Computed values

Calculations on tetragonal CrNb₄Si₃ in I4/mcm, No. 140 with PBE yield an energy of formation of -0.59 eV per atom. With PBE, we obtain for a two-dimensional (2D) nanosheet of Mg₂H₂O₃ (biaxial strain ε∥ = +0.75%) an electron affinity of 1.12 eV. With HSE06@PBE, we obtain for AlN in F-43m (-1.6% biaxial strain in the (110) plane) a calculated smallest direct gap of 5.471 eV. When AlN (F-43m) is measured, the smallest direct gap is 5.93 eV (film, spectroscopic ellipsometry). Calculations on CsRbAg2F6 in P4/mmm (P4/mmm order with 33% unlike pairs) with LDA yield a volume of 15.6 Å³ per atom. With PBE+D2, we obtain for trigonal ZrCdCSe in P3m1, No. 156 ([0001] axis strained uniaxially by +1%) a calculated band gap of 0.79 eV. With PBEsol, we obtain for FeCo2Si in Fm-3m a mean Fermi velocity of 2.535 10⁵ m/s, a shear modulus (Hill average) of 84.34 GPa, a Young's modulus (Hill average) of 225.7 GPa, an elastic constant C11 of 280.7 GPa, an elastic constant C12 of 207.6 GPa and an elastic constant C44 of 146.0 GPa. Calculations on monoclinic AlGa₇P₆Sb₂ in Pm, No. 6 ((001) plane strained biaxially by -1%) with PBEsol yield a lattice constant a of 9.363 Å, a lattice constant b of 3.911 Å, a lattice constant c of 9.529 Å, a density of 4.500 g/cm³, a mean distance to the nearest neighbour of 2.379 Å and a shortest distance from Al to its first shell of neighbours of 2.318 Å. Calculations on tetragonal hafnium silicate in I-4m2, No. 119 with PBEsol yield an energy of formation of -3.06 eV per atom. In experiments on HfSiO4 (hafnon (zircon structure), I41/amd), the formation enthalpy is -2050.6 kJ/mol (298 K, drop solution calorimetry).